First-principles data

Crystal & Symmetry & Case & Functional & Remark & Highest phonon wavenumber at q = 0 (without LO–TO splitting) [1/cm] & experiment \\
\hline
Ni6InO8 & Fm-3m & - & MACE-MPA-0 (machine-learned potential) & without LO-TO splitting & 476 & - \\
VPd₄Si₅ & P3m1, no. 156 & - & MACE-MPA-0 (machine-learned potential) & without LO-TO splitting & 321 & - \\
wurtzite CdO & - & uniaxial strain ∥ [112̄0]: -2% & PET-OMat-S (machine-learned potential) & without LO-TO splitting & 432 & unstrained CdO (rocksalt, Fm-3m): highest zone-centre phonon = 262 cm⁻¹ (infrared measurements) \\
Ni₃FeS₄ & I4̄2m, no. 121 & - & MACE-MPA-0 (machine-learned potential) & without LO-TO splitting & 309 & - \\
Y₄As₃Bi & Cmmm, no. 65 & - & PET-OMat-S (machine-learned potential) & without LO-TO splitting & 197 & - \\
Nb₃Sn₂ & P4/mbm, no. 127 & - & PET-OMat-S (machine-learned potential) & without LO-TO splitting & 245 & - \\
Co₆PtGe₄ & P3m1, no. 156 & - & SevenNet-0 (machine-learned potential) & without LO-TO splitting & 276 & - \\
InAlSb2 & R3m & +2% biaxial strain in the (0001) plane, other dimensions held & r2SCAN & without LO-TO splitting & 303 & - \\
Mo₄S₂Se₅Te & P3m1, no. 156 & - & GFN1-xTB (tight binding) & doubtful: it relaxed to a cell whose proportions differ from the given one's by over 8%; without LO-TO splitting & 390 & - \\
Fe₂Pd₃Pt₂Ni & Pmm2, no. 25 & - & MACE-MPA-0 (machine-learned potential) & without LO-TO splitting & 240 & - \\
C₂₀H₁₆Cl₄Cu₄P₄ & P1̄, no. 2 & - & rVV10 & without LO-TO splitting & 3099 & - \\
Mo₈Pd & I4/mmm, no. 139 & - & SevenNet-0 (machine-learned potential) & without LO-TO splitting & 204 & - \\
Sc₃In₃WO₁₂ & R3, no. 146 & - & CHGNet 0.3.0+D3(BJ) (machine-learned potential) & without LO-TO splitting & 766 & - \\
K2TaNbO6 & Fm-3m & - & PBEsol & without LO-TO splitting & 899 & - \\
Ag₂Cu₃ & R3̄m, no. 166 & - & PBEsol & without LO-TO splitting & 251 & - \\
MnNiS₂O₈ & P3̄m1, no. 164 & - & PBEsol & without LO-TO splitting & 1206 & - \\
PbGe₃Se₂Te₂ & Fmm2, no. 42 & - & PET-OMat-S (machine-learned potential) & without LO-TO splitting & 170 & - \\
CsHgNO3Cl2 & P63/mmc & - & MACE-MPA-0 (machine-learned potential) & without LO-TO splitting & 1284 & - \\
Au₄Cu₃ & Immm, no. 71 & - & EAM (force field) & doubtful: it relaxed to a cell whose proportions differ from the given one's by over 8%; without LO-TO splitting & 186 & - \\
Mn₂Hg₃Se₂Te₃ & C2/m, no. 12 & - & PET-OMat-S (machine-learned potential) & without LO-TO splitting & 249 & - \\
YSc₂SnC & P4/mmm, no. 123 & - & HSE06 & without LO-TO splitting & 500 & - \\
C₂Cl₄N₃Bi & Cmcm, no. 63 & - & rVV10 & without LO-TO splitting & 1463 & - \\
RbZnInCl₆ & P312, no. 149 & - & r2SCAN & without LO-TO splitting & 280 & - \\
MnPtCu2 & P4/mmm & - & PBEsol & without LO-TO splitting & 248 & - \\